{"formula": "Cr2WNi9", "sg": "P-3m1", "xc": "OFR2", "remark": "doubtful: it includes the strain energy of another functional's geometry", "energy of formation [eV per atom]": -0.01}
{"formula": "ThCr2Si2-type SrCo2Si2", "sg": "I4/mmm", "xc": "rSCAN", "density of states within about 0.2 eV of the Fermi level [states/eV per atom]": 0.347}
{"formula": "Ti2CuAl3", "sg": "R-3m", "case": "(11-20) plane strained biaxially by +1.5%", "xc": "MACE-MPA-0 (machine-learned potential)", "energy relative to the unstrained cell [meV/atom]": 5.304, "mean in-plane stress, positive in tension [GPa]": 3.581}
{"formula": "La5AgS8", "sg": "I-4", "xc": "hybrid DFT (HSE06)", "calculated smallest direct gap [eV]": 2.828}
{"formula": "DyNi2O6", "sg": "P-31m", "xc": "PBEsol+SOC", "net moment [μB per atom]": 0.65}
{"formula": "IrNi", "sg": "Pm-3m", "xc": "DFT (PBEsol)", "volume [Å³ per atom]": 12.2}
{"formula": "CaAg2SiSeS3", "sg": "P1", "xc": "hybrid DFT (HSE06)", "volume [Å³ per atom]": 22.8}
{"formula": "orthorhombic ruthenium ditelluride", "xc": "hybrid DFT (HSE06)", "calculated smallest direct gap [eV]": 1.875}
{"formula": "BaCuGe", "sg": "P-6m2", "xc": "hybrid DFT (HSE06)", "calculated band gap [eV]": 0.00}
{"formula": "RbAg3Te2", "sg": "P-3m1", "case": "-0.8% biaxial strain in the (0001) plane", "xc": "DFT (r2SCAN)", "static permittivity": 7.0}
{"formula": "manganese diantimonide (MnSb2)", "sg": "I4/mcm", "xc": "hybrid DFT (HSE06)", "energy of formation [eV per atom]": -0.01}
{"formula": "Al8P5Sb3", "sg": "Pm", "case": "(010) plane strained biaxially by +1.5%", "xc": "MACE-MPA-0+D3(BJ) (machine-learned potential)", "remark": "without LO-TO splitting", "top optical phonon [cm⁻¹]": 414}
{"formula": "RuCo2NiSi8", "sg": "P4/mmm", "case": "+2% biaxial strain in the (001) plane", "xc": "DFT (PBEsol)", "remark": "doubtful", "energy relative to the unstrained cell [meV/atom]": 3.267}
{"formula": "GaAl2P2As", "sg": "I-4m2", "xc": "PBEsol+D3", "remark": "without LO-TO splitting", "top optical phonon [cm⁻¹]": 444}
{"formula": "Cd2Sn2SSe3", "sg": "P3m1", "xc": "SevenNet-0 (machine-learned potential)", "energy of formation [eV per atom]": -0.46}
{"formula": "Bi3Sb3WO12", "sg": "R3", "xc": "DFT (r2SCAN)", "static permittivity": 26.9}
{"formula": "C11b Cr2Al", "sg": "I4/mmm", "case": "+2% uniaxial strain along [100], other dimensions held", "xc": "SCAN", "density of states within about 0.2 eV of the Fermi level [states/eV per atom]": 0.736, "mean Fermi velocity [10⁵ m/s]": 3.181, "energy relative to the unstrained cell [meV/atom]": 5.767, "uniaxial stress, positive in tension [GPa]": 7.218}
{"formula": "CaZn7O8", "sg": "P3m1", "case": "(10-10) plane strained biaxially by +1.5%", "xc": "DFT (PBEsol)", "remark": "without LO-TO splitting", "top optical phonon [cm⁻¹]": 538}
{"formula": "PbMg2HgTe4", "sg": "P2/m", "xc": "PET-OMat-S (machine-learned potential)", "energy of formation [eV per atom]": -0.48}
{"formula": "NiAuIn4", "sg": "P4/mmm", "xc": "DFT (PBEsol)", "volume [Å³ per atom]": 21.1}
{"formula": "Sr2Ga3Ge", "sg": "Pmm2", "xc": "hybrid DFT (HSE06)", "volume [Å³ per atom]": 25.5}
{"formula": "zinc silicate phase III", "case": "(010) plane strained biaxially by -1%", "xc": "rigid-ion Morse (force field)", "energy relative to the unstrained cell [meV/atom]": 0.848, "mean in-plane stress, positive in tension [GPa]": -1.093}
{"formula": "lithium platinate (Li2PtO3)", "sg": "C2/m", "case": "uniaxial strain ε = +2.25% along [100]", "xc": "hybrid DFT (HSE06)", "calculated smallest direct gap [eV]": 3.813, "observed": "unstrained Li2PtO3 (C2/m): band gap 2.3 eV (UV-visible reflectance)"}
{"formula": "LiAg2Si", "sg": "Fm-3m", "xc": "DFT (PBEsol)", "volume [Å³ per atom]": 14.7}
{"formula": "In4Al3P6Bi", "sg": "Cm", "xc": "DFT (r2SCAN)", "remark": "without LO-TO splitting", "top optical phonon [cm⁻¹]": 430}
{"formula": "LaBS3", "sg": "C2/m", "xc": "B3LYP+SOC", "calculated smallest direct gap [eV]": 3.359, "observed": "LaBS3 (Pna21): band gap 2.9 eV (powder, diffuse reflectance)"}
{"formula": "FrRbTiCl6", "sg": "F-43m", "case": "lattice fixed to that of FrCsTiCl6", "xc": "DFT (r2SCAN)", "lowest optical phonon at the zone centre (negative if imaginary) [cm⁻¹]": 37.83, "mean electronic relative permittivity": 2.916, "long-wavelength refractive index (mean over directions)": 1.708, "birefringence (extraordinary less ordinary index)": 0.000}
{"formula": "TaMoW3", "sg": "I4mm", "xc": "DFT (r2SCAN)", "density of states within about 0.2 eV of the Fermi level [states/eV per atom]": 0.313, "Drude plasma energy (mean over directions) [eV]": 5.967, "Drude plasma energy (in the basal plane) [eV]": 6.072, "resistivity times mean free path, ρλ (mean over directions) [10⁻¹⁶ Ω m²]": 12.67, "resistivity times mean free path, ρλ (in the basal plane) [10⁻¹⁶ Ω m²]": 12.29, "resistivity times mean free path, ρλ (along c) [10⁻¹⁶ Ω m²]": 13.51}
{"formula": "Y2HfO3", "sg": "I4/mmm", "xc": "MACE-MPA-0 (machine-learned potential)", "volume [Å³ per atom]": 13.6}
{"formula": "TaNb2AsSb2", "sg": "Imm2", "xc": "DFT (LDA)", "remark": "doubtful: it includes the strain energy of another functional's geometry", "energy of formation [eV per atom]": -0.29}
{"formula": "Nb2VAu9", "sg": "P-3m1", "xc": "hybrid DFT (HSE06)", "density of states within about 0.4 eV of the Fermi level [states/eV per atom]": 0.474, "spin polarisation near the Fermi level [%]": 6.48, "largest spin moment on one atom [μB]": 2.768}
{"formula": "CuIrSiS4", "sg": "Imma", "xc": "DFT (r2SCAN)", "lowest optical phonon at the zone centre (negative if imaginary) [cm⁻¹]": 112.6, "mean lattice thermal conductivity at 300 K [W/(m K)]": 16.97, "mean lattice thermal conductivity at 300 K with a single isotope of each element [W/(m K)]": 17.11}